Simulation summary

crystal; symmetry; case; expt.; theory; V_RPBE [Å^3/atom]; energy of formation E_f at the RPBE level [eV/atom]
titanium diphosphide; #62; compare: mixture; -; RPBE; 14.55; -0.776
silver bismuth telluride Ag3BiTe3; #148; compare: mixture; -; RPBE; 31.18; -0.123
Ca4Al2Si2O11; #5; compare: mixture; -; RPBE; 11.48; -2.792
cubic Laves phase LaPt2; -; compare: mixture; volume 19.58 Å³/atom (diffraction); RPBE; 20.70; -1.060
scandium nickel phosphide Sc2Ni12P7; #174; compare: mixture; volume 12.03 Å³/atom (diffraction); RPBE; 12.31; -0.717
intermetallic Mg4PtCu; #97; compare: mixture; -; RPBE; 19.19; -0.411